First-principles data

the ordered In₀.₈Al₀.₂P(100) surface in I-4m2, tetragonal (4.1 Å thick) was studied in PBEsol, where its calculated direct gap Eg,dir equals 1.764 eV. In the lab, In0.8Al0.2P (P63mc) shows a band gap of 1.8 eV (nanostructure, 300 K, broad cathodoluminescence peak assigned to the shell).
Ge(Al) in AlZnAg₂Te₄ in I-4, tetragonal (substituted fraction x = 1/4) was studied in WC, where its average DOS within approximately ±0.4 eV of the Fermi level equals 0.473 states/eV per atom.
Pd₄Fe in I4/m, tetragonal was studied in HSE06, where its net magnetic moment μ equals 0.92 μ_B/atom.
Within PBEsol, Cl(Br) in a sheet of CaOBr (substituted fraction x = 1/8) is found to have a CBM depth below vacuum of 4.45 eV.
Within r²SCAN+D3(BJ)-ATM, As(Se) (site 1 of 3) in Sn₅TeSe₅ in P-1, triclinic (substituted fraction x = 1/15) is found to have a substitution energy of 1.20 eV.
Within HISS, the Cu₂Ge₃O₈(110) surface in C2/m, monoclinic (9.7 Å thick) (remark: not the ground state) is found to have a largest local magnetic moment (spin contribution) of 0.816 μ_B.
Ca substituting for La in La2Cu2O5 in Pbam (1 in 8) was studied in r2SCAN, where its substitution energy equals 2.00 eV.
BiMnO₄ in I4₁/amd, tetragonal was studied in PBEsol, where its volume equals 13.8 Å3/atom.
the AgPd₂Hf(110) surface in P4/mmm, tetragonal (12.0 Å thick) was studied in r2SCAN, where its work function φ equals 4.43 eV.
Within PBEsol, the ZnHf₅(110) surface in P4/mmm, tetragonal (6.7 Å thick) is found to have a calculated Eg of 0.00 eV.
silver aluminum sulfide in Pna2₁, orthorhombic was studied in r²SCAN+D4, where its E_form equals -0.96 eV atom⁻¹.
Within r2SCAN, a two-dimensional (2D) nanosheet of HfSbSe₄ in C2/m, monoclinic (4-layer) (remark: doubtful) is found to have a work function φ of 5.76 eV.
A film, in (110) orientation, of Zn₃Ni₂Pd (thickness t ≈ 8 Å) was studied in PBEsol (remark: doubtful), where its average DOS within approximately ±0.2 eV of the Fermi level equals 0.608 states/eV per atom.
Cu(Si) in orthorhombic beryllium silicon nitride (substituted fraction x = 1/8) was studied in r²SCAN+rVV10, where its calculated widest DOS gap near the Fermi level EF equals 4.519 eV and its calculated energy separation between the highest filled and lowest empty states equals 0.740 eV.
As(Sb) in Nb₅Ge₂Sb in Fmmm, orthorhombic (substituted fraction x = 1/4) was studied in HSE06, where its average DOS within approximately ±0.4 eV of the Fermi level equals 0.440 states/eV per atom.
Within MACE-MPA-0 (machine-learned potential), the magnesium orthogermanate(010) surface in Pbam, orthorhombic (9.0 Å thick) is found to have a surface energy per unit area of 1.17 J/m2.
Hf(Ti) (q = 0) (site 1 of 3) in Hf₂Ti₃C₂N₃ in Imm2, orthorhombic (50-atom supercell) was studied in HSE12, where its average DOS within approximately ±0.4 eV of the Fermi level equals 0.252 states/eV per atom.
Vac(K) (q = 0) in potassium manganese chloride in P2₁/m, monoclinic (30-atom supercell) was studied in HISS (remark: not the ground state), where its calculated widest DOS gap near the Fermi level EF equals 4.313 eV, its calculated energy separation between the highest filled and lowest empty states equals 0.432 eV, its total magnetic moment per cell equals 29 μ_B and its largest local magnetic moment (spin contribution) equals 4.513 μ_B.
Within PET-OMat-S (machine-learned potential), Vac(Sr) (q = 0) in PdSrSb in I4₁md, tetragonal (30-atom supercell, referenced to the pure elements) is found to have an energy of formation of 3.52 eV.
Mg₆Hg₃SeS₅Te₃ in P31m, trigonal was studied in AK13, where its hole effective mass mh* harmonically averaged over directions equals 0.415 m0.
Cuᵢ (q = 0) in Sr₆N₂OF₃ in C2/m, monoclinic (36-atom supercell, referenced to the pure elements) was studied in r²SCAN+D3(BJ)-ATM (remark: doubtful: it includes the strain energy of another functional's geometry), where its energy of formation equals 2.36 eV.
NpAs2 in P4/nmm was studied in PBEsol+SOC, where its average DOS within approximately ±0.4 eV of the Fermi level equals 1.506 states/eV per atom, its largest local magnetic moment (spin contribution) equals 2.459 μ_B and its maximum absolute m_orb over all atomic sites equals 2.935 μ_B. In the lab, it shows an ordered moment of 1.45 μB (single crystal, for Np, ferromagnetic phase below 18 K, moments along c, neutron diffraction).
Ag2HgSnTe4 in I-42m was studied in r2SCAN, where its a equals 6.517 angstrom and its unit-cell edge length c equals 12.85 angstrom.
the ordered In₀.₈Ga₀.₂P(100) surface in I-4m2, tetragonal (8.2 Å thick) was studied in SevenNet-0 (machine-learned potential), where its surface energy per unit area equals 0.53 J/m2.